First-principles data

We ran DFT (PBEsol) on monoclinic Bi2ZrWO8 in C2 and found that its hole effective mass (harmonic mean over directions) is 0.681 mₑ.
When beta-cristobalite SiO2 in Fd-3m is calculated with r2SCAN+rVV10, the computed Eg (direct) is 5.809 eV. Measurements on SiO2 (P42/mnm) find an optical gap of 8.75 eV (single crystal, 290 K, optical absorption threshold).
We ran DFT (PBE) on HgZnBiCl in P3m1 and found that its V/N is 34 Å³/atom.
We ran PET-OMAD-S (machine-learned potential) on tetragonal BaPbTi2O6 in P4/mmm (at 15 GPa) (remark: without LO-TO splitting) and found that its highest phonon wavenumber at q = 0 (without LO–TO splitting) is 761 1/cm.
When Si2GeN4 in P21/m (+1% uniaxial strain along [010]) is calculated with GFN1-xTB (tight binding), the hole effective mass (harmonic mean over directions) is 2.046 mₑ, the strain-induced change in total energy is 1.046 meV/atom and the uniaxial tensile stress (negative in compression) is 2.940 GPa.
When tetragonal Hf2ZrSiO8 in I-4m2 is calculated with HSE06 hybrid DFT, the computed band gap is 5.9 eV.
We ran RPBE+D3 on InBi in Pmmn (-2% biaxial strain in the (001) plane) and found that its computed band gap is 0.0 eV.
When trigonal Mg2CdZn3O6 in P3m1 (-1% (11-20) biaxial strain) is calculated with PBEsol+D3, the hole effective mass (harmonic mean over directions) is 1.099 mₑ, the strain-induced change in total energy is 2.301 meV/atom and the average of the two in-plane principal stresses (tension taken as positive) is -3.597 GPa.